Simulation summary

Compound	Space group	System	Functional	Remark	Result	experiment
RbLi2ScAs2	P-3m1	-	SG4	-	electron effective mass 0.57 m_0	-
Cl3F	Cmc21	at 6 GPa	rVV10	-	minimum optical phonon frequency ω_min at the Γ point (imaginary modes negative) -25.36 cm^-1	-
Ge2Sn4Se5Te	P3m1	-	DFT (PBEsol)	-	minimum optical phonon frequency ω_min at the Γ point (imaginary modes negative) 31.30 cm^-1	-
KLiTe	P63/mmc	-	DFT (PBEsol)	-	electron effective mass 0.25 m_0	-
Mg2ScPd3	P4/mmm	-	optB88-vdW	-	density of electronic states g(E) within roughly 0.2 eV on either side of the Fermi level 0.459 states/eV per atom	-
SnBr2	C2/m	at 2 GPa	r²SCAN+rVV10	-	minimum optical phonon frequency ω_min at the Γ point (imaginary modes negative) 24.01 cm^-1	-
Al7NAs6	R3	-	PET-OMat-S (machine-learned potential)	-	minimum optical phonon frequency ω_min at the Γ point (imaginary modes negative) 100.8 cm^-1	-
hcp Sr	P63/mmc	-	DFT (PBEsol)	-	atomic volume 52.5 Å³ per atom	Sr (Fm-3m): volume 56.32 Å³/atom (diffraction)
Sc2CuAl3	Cm	on the lattice of Y2CuAl3	HSE06 hybrid DFT	-	theoretical electronic band gap 0.00 eV	-
RuIrGa2	P4/mmm	-	r2SCAN meta-GGA	-	lattice constant a 4.250 Å; c-axis length 3.022 Å; density 13.16 g/cm³; average nearest-neighbor distance ⟨d_NN⟩ 2.607 Å	-
RhGaBr6	C2	-	N12	-	theoretical direct gap E_g,dir 1.690 eV	-
TaRu3	P63/mmc	-	DFT (PBEsol)	-	minimum optical phonon frequency ω_min at the Γ point (imaginary modes negative) 50.27 cm^-1	-
LaPtIn3	I4mm	-	r2SCAN meta-GGA	without LO-TO splitting	highest phonon wavenumber at q = 0 (without LO–TO splitting) 188 cm^-1	-
BaAu2TiTe4	I222	-	DFT (PBEsol)	-	enthalpy of formation -0.60 eV atom⁻¹	-
Hg4MgZnSeTe5	Cm	-	HISS	-	theoretical electronic band gap 0.95 eV	-
Sc2Ir3Zn	P-3m1	-	r2SCAN meta-GGA	-	density of electronic states g(E) within roughly 0.2 eV on either side of the Fermi level 0.305 states/eV per atom; ħω_p (directional average) 5.941 eV; basal-plane Drude plasma energy ħω_p 5.919 eV; bare c-axis plasma frequency ω_p,c 5.984 eV; orientationally averaged ρλ figure of merit 12.09 10⁻¹⁶ Ω m²; basal-plane ρλ 12.14 10⁻¹⁶ Ω m²	-
MgYAlGe2	P3m1	-	r2SCAN meta-GGA	-	density of electronic states g(E) within roughly 0.2 eV on either side of the Fermi level 0.127 states/eV per atom	-
HfPd2	Fmmm	-	r2SCAN meta-GGA	-	theoretical electronic band gap 0.00 eV	-
Mg3Al3Sb3SO2	Cm	-	DFT (PBEsol)	-	bulk modulus K 54 GPa	-
Hg4STe3	R3m	-	PET-OMat-S (machine-learned potential)	-	elastic stiffness constant C44 12.36 GPa; ν_VRH 0.330; longitudinal wave speed c_L in a polycrystal 2.695 km s⁻¹; polycrystalline transverse sound velocity 1.357 km s⁻¹; Debye temperature from elastic constants 139.3 K	-
InGa2	R-3m	-	OFR2	-	atomic volume 22.2 Å³ per atom	-
CsNaS	P63/mmc	-	DFT-LDA	-	atomic volume 29.5 Å³ per atom	CsNaS (P4/nmm): volume 30.43 Å³/atom (diffraction)
Y2BiSbS6	Pm	-	DFT (PBEsol)	-	electron effective mass 0.60 m_0	-
LaPbSbO6	P312	-	LMBJ	-	electron effective mass 0.93 m_0	-
Cd3ZnS3Te	Pm	-	Stillinger-Weber (force field)	-	G_H 35.31 GPa; modulus of elasticity (Hill average) 89.11 GPa; ν_VRH 0.262; longitudinal wave speed c_L in a polycrystal 4.650 km s⁻¹; polycrystalline transverse sound velocity 2.642 km s⁻¹; Debye temperature from elastic constants 296.3 K	-
Cd3Zn2S4Te	Imm2	-	PBEsol0	-	highest zone-center phonon frequency of the computed cell 326.7 cm^-1	-
chalcopyrite ZnSnP2	-	-1.5% uniaxial strain along [110]	HSE06 hybrid DFT	-	theoretical direct gap E_g,dir 1.640 eV	unstrained ZnSnP2 (chalcopyrite, I-42d): band gap 1.66 eV (at Γ)
BaGa2As2	R-3m	-	MACE-MPA-0 (machine-learned potential)	-	minimum optical phonon frequency ω_min at the Γ point (imaginary modes negative) 59.40 cm^-1	-
Cu2AlSi2	P-3m1	-	DFT (PBEsol)	-	density of electronic states g(E) within roughly 0.2 eV on either side of the Fermi level 0.345 states/eV per atom	-
IrSnTe	P21/c	-	r2SCAN meta-GGA	-	atomic volume 22.7 Å³ per atom	-
In3SbP3As	Amm2	-	DFT-LDA	-	theoretical electronic band gap 0.00 eV	-
Nb2Ni3RhAl6	I4mm	at 20 GPa	r2SCAN meta-GGA	-	density of electronic states g(E) within roughly 0.4 eV on either side of the Fermi level 0.412 states/eV per atom	-